| Crystal | Symmetry | Theory | Remark | Formation enthalpy [eV/atom] | observed |
|---|---|---|---|---|---|
| delta′-dititanium nitride | - | PET-OMat-S (machine-learned potential) | - | -1.35 | Ti2N (P42/mnm): formation enthalpy = -397.4 kJ/mol (handbook value quoted as experimental) |
| NbW3SeS3Te4 | Pm | optB88-vdW | - | -0.52 | - |
| Cr1 N2 Ta1 | No. 8 | PET-OMat-S (machine-learned potential) | not the ground state | -0.58 | - |
| ordered Hf0.5Zr0.5NCl | No. 12 | PBE+D3(BJ) | - | -1.95 | - |
| Co1 Cu1 Ge2 | No. 31 | PET-OMat-S (machine-learned potential) | - | -0.05 | - |
| C5 Ge5 Si2 | No. 6 | PET-OMat-S (machine-learned potential) | - | 0.46 | - |
| As5 Ga3 In3 Sb1 | No. 8 | PET-MAD-S 1.6 (machine-learned potential) | - | -0.36 | - |
| Ba2 F6 Sr1 | No. 164 | WC | doubtful: it includes the strain energy of another functional's geometry | -3.88 | - |
| ordered Al0.5In0.25Ga0.25Te0.75Se0.25 | No. 71 | GGA-PBEsol | - | -0.27 | - |
| mercury selenide (HgSe) | No. 154 | MACE-MPA-0 (machine-learned potential) | - | -0.18 | HgSe (F-43m): formation enthalpy = -46 kJ/mol, or -0.24 eV/atom (298 K, thermochemical tables) |
| Ca1 Ge4 Mg1 O10 | No. 1 | GGA-PBEsol | - | -2.11 | - |
| Ca3 F8 Zn1 | No. 221 | r²SCAN | - | -3.77 | - |
| Li1 Nb1 S3 | No. 148 | LDA | doubtful: it includes the strain energy of another functional's geometry | -1.19 | - |
| rock-salt rubidium fluoride | - | r²SCAN | - | -2.88 | formation enthalpy = -557.7 kJ/mol (298 K) |
| Br2 Cd3 Cl2 F2 | No. 69 | r²SCAN | - | -1.52 | - |
| RbBS3 | P21/c | r²SCAN | - | -0.86 | - |
| ordered InSe0.25S0.75 | No. 221 | PET-MAD-S 1.6 (machine-learned potential) | - | -0.57 | - |
| chalcopyrite cadmium germanium arsenide | No. 122 | PET-MAD-S 1.6 (machine-learned potential) | - | -0.15 | formation enthalpy = -64.8 kJ/mol |
| ordered WTe0.5S0.5Se | No. 6 | PET-OMAD-S (machine-learned potential) | doubtful: it includes the strain energy of another functional's geometry | -0.51 | - |
| ordered MgI1.25Br0.75 | No. 8 | rSCAN | doubtful: it includes the strain energy of another functional's geometry | -1.53 | - |
| MnP | Pnma | PET-OMat-S (machine-learned potential) | - | -0.66 | formation enthalpy = -23 kcal/mol (298 K) |
| polar orthorhombic zirconia | - | r²SCAN | doubtful: it includes the strain energy of another functional's geometry | -3.78 | ZrO2 (phase not stated): formation enthalpy = -1096.7 kJ/mol |
| C2 Ta1 Y1 | No. 166 | PET-OMAD-S (machine-learned potential) | - | -0.57 | - |
| Ir2PdNiSi2Ge2 | Pm | GGA-PBEsol | - | -0.50 | - |
| ordered SnGe0.5Si0.5CN4 | No. 6 | PBE+D3 | doubtful: it includes the strain energy of another functional's geometry | 0.37 | - |
| ordered Na0.5Li0.5Sr3IrO6 | No. 155 | LDA | doubtful: it includes the strain energy of another functional's geometry | -2.58 | - |
| Ba1 Bi1 Cl1 O2 | No. 63 | GGA-PBE | doubtful: it includes the strain energy of another functional's geometry | -1.96 | - |
| Ge1 Mg1 O4 Sn2 | No. 6 | r²SCAN | doubtful: it includes the strain energy of another functional's geometry | -1.59 | - |
| Mn3 W1 | No. 225 | GGA-PBEsol | - | 0.06 | - |
| TiO2 | P3121 | GGA-PBEsol | - | -3.04 | TiO2 (phase not stated): formation enthalpy = -938.7 kJ/mol (298 K) |
| ordered ZnTe0.5Se0.25S0.25 | No. 111 | PBEsol+D3(BJ) | - | -0.35 | - |
| Al3 Cu1 Ti2 | No. 8 | SevenNet-0 (machine-learned potential) | - | -0.39 | - |